Computed values

At the DFT-PBE level, ZnSe in Fm-3m shows an atomic volume of 19 Å^3/atom. Experiment gives ZnSe (F-43m) a volume of 22.76 Å³/atom (diffraction).
At the SCAN level, Mg3Cd in P63/mmc shows an atomic volume of 21 Å^3/atom.
According to AM05, Cd2SSe in P-4m2 has an atomic volume of 27 Å^3/atom.
At the PET-MAD-S 1.6 (machine-learned potential) level, rock-salt CaS in Fm-3m shows an atomic volume of 23 Å^3/atom. Experiment gives it a volume of 23.03 Å³/atom (diffraction).